RhHf7Zr8O32 (space group P1) by r2SCAN → shear modulus 102 GPa, Young's modulus 260 GPa
delafossite PdCrO<sub>2</sub> by r2SCAN → shear modulus 72 GPa, Young's modulus 192 GPa
Gd<sub>3</sub>Mo<sub>6</sub>SbO<sub>24</sub> (space group No. 1) by r2SCAN → shear modulus 29 GPa, Young's modulus 76 GPa
Cu2CdSiTeS3 (space group Cm) by r2SCAN+rVV10 → shear modulus 27 GPa, Young's modulus 73 GPa
Rb3InBi2 (space group Ibam) by r2SCAN+rVV10 → shear modulus 6 GPa, Young's modulus 15 GPa
LuMn<sub>6</sub>Sn<sub>6</sub> (space group No. 191) by r2SCAN → shear modulus 50 GPa, Young's modulus 119 GPa
Co<sub>3</sub>Ga<sub>2</sub> (space group No. 123) by r2SCAN → shear modulus 72 GPa, Young's modulus 191 GPa
Mg4NiCu (space group P6222) by r2SCAN → shear modulus 33 GPa, Young's modulus 85 GPa
Nb<sub>2</sub>Se (space group No. 129) by r2SCAN+rVV10 → shear modulus 47 GPa, Young's modulus 118 GPa
Ba<sub>2</sub>InO<sub>3</sub>Br (space group No. 129) by r2SCAN → shear modulus 33 GPa, Young's modulus 82 GPa
Nb3AlC (space group Cmcm) by r2SCAN → shear modulus 104 GPa, Young's modulus 266 GPa
CaNi<sub>3</sub> (space group No. 166) by LDA → shear modulus 61 GPa, Young's modulus 160 GPa
Ni3Sn-type Sc<sub>3</sub>In by r2SCAN → shear modulus 43 GPa, Young's modulus 107 GPa
GeAs4Te7 (space group P-3m1) by r2SCAN+rVV10 → shear modulus 26 GPa, Young's modulus 64 GPa
Co<sub>2</sub>AlO<sub>4</sub> (space group No. 74) by r2SCAN+U → shear modulus 94 GPa, Young's modulus 246 GPa
Ti<sub>6</sub>Ga<sub>2</sub>P (space group No. 189) by r2SCAN → shear modulus 83 GPa, Young's modulus 207 GPa
Sc<sub>4</sub>Co<sub>3</sub>Ru (space group No. 123) by r2SCAN → shear modulus 66 GPa, Young's modulus 164 GPa
beta-diindium trisulfide by r2SCAN → shear modulus 22 GPa, Young's modulus 59 GPa
Ca<sub>2</sub>Os<sub>3</sub>B<sub>5</sub> (space group No. 5) by r2SCAN → shear modulus 68 GPa, Young's modulus 179 GPa
MnAl2O4 spinel (space group Fd-3m) by r2SCAN+U → shear modulus 84 GPa, Young's modulus 222 GPa [observed: shear modulus = 88.7 GPa (single crystal, Brillouin scattering)]
Mg<sub>8</sub>FeIr<sub>7</sub>F<sub>48</sub> (space group No. 148) by r2SCAN → shear modulus 26 GPa, Young's modulus 61 GPa
Be<sub>2</sub>PN<sub>3</sub> (space group No. 36) by r2SCAN → shear modulus 195 GPa, Young's modulus 456 GPa
zircon-type LuPO4 (space group I41/amd) by r2SCAN → shear modulus 76 GPa, Young's modulus 197 GPa [observed: shear modulus = 73.3 GPa (Hill average of elastic constants measured by Brillouin scattering), Young's modulus = 192.1 GPa (Hill average of elastic constants measured by Brillouin scattering)]
VSe<sub>2</sub>I<sub>2</sub> (space group No. 12) by r2SCAN+D4 → shear modulus 11 GPa, Young's modulus 27 GPa
Mg<sub>4</sub>MnTe<sub>4</sub>Se (space group No. 82) by r2SCAN+rVV10 → shear modulus 14 GPa, Young's modulus 37 GPa
ZrTaOs (space group No. 129) by r2SCAN → shear modulus 100 GPa, Young's modulus 257 GPa
ErCu2Ge2 (space group I4/mmm) by r2SCAN → shear modulus 61 GPa, Young's modulus 155 GPa
CuCd<sub>2</sub>GaSe<sub>4</sub> (space group No. 82) by r2SCAN+rVV10 → shear modulus 21 GPa, Young's modulus 57 GPa
ilmenite-type magnesium titanium trioxide by r2SCAN+rVV10 → shear modulus 97 GPa, Young's modulus 246 GPa
Sc<sub>4</sub>SbTe<sub>3</sub> (space group No. 194) by r2SCAN → shear modulus 41 GPa, Young's modulus 102 GPa
Rb<sub>2</sub>USi<sub>4</sub>O<sub>12</sub> (space group No. 2) by r2SCAN+rVV10 → shear modulus 23 GPa, Young's modulus 57 GPa
Na3SnSb3 (space group Cm) by r2SCAN+rVV10 → shear modulus 12 GPa, Young's modulus 31 GPa